First-principles data

Formula	Space group	Functional	Remark	Volume [Å³ per atom]	expt.
Pt$_{2}$Pd$_{4}$Fe$_{2}$V	C2/m	MACE-MPA-0 (machine-learned potential)	-	14.5	-
SnCuCa	P-62m	PET-OMAD-S (machine-learned potential)	-	21.0	-
rocksalt GaP	-	GGA-PBEsol	-	16.5	GaP (F-43m): volume = 20.24 Å³/atom (diffraction)
SnCo$_{2}$Fe$_{4}$Si	P-4m2	HSE	doubtful	12.7	-